Computed values

WC predicts that tetragonal ScAlO3 (space group I4/mcm, no. 140) (at 4 GPa) has a theoretical E_gap of 2.7 eV.

MS2 gives rhombohedral NaBiS2 (space group R-3m, no. 166) (at 4.5 GPa) a theoretical E_gap of 1.7 eV. As measured, NaBiS2 (alloy, Fm-3m) has a band gap of 1.4 eV (nanostructure, optical absorption).

BLYP predicts that willemite-II Si3N4 has a theoretical E_gap of 4.1 eV. In experiments on Si3N4 (amorphous), the band gap is 5.0 eV (approximate value).

HSE06@PBE gives alpha-MgSO4 (-1% biaxial strain in the (001) plane) a theoretical E_gap of 8.0 eV.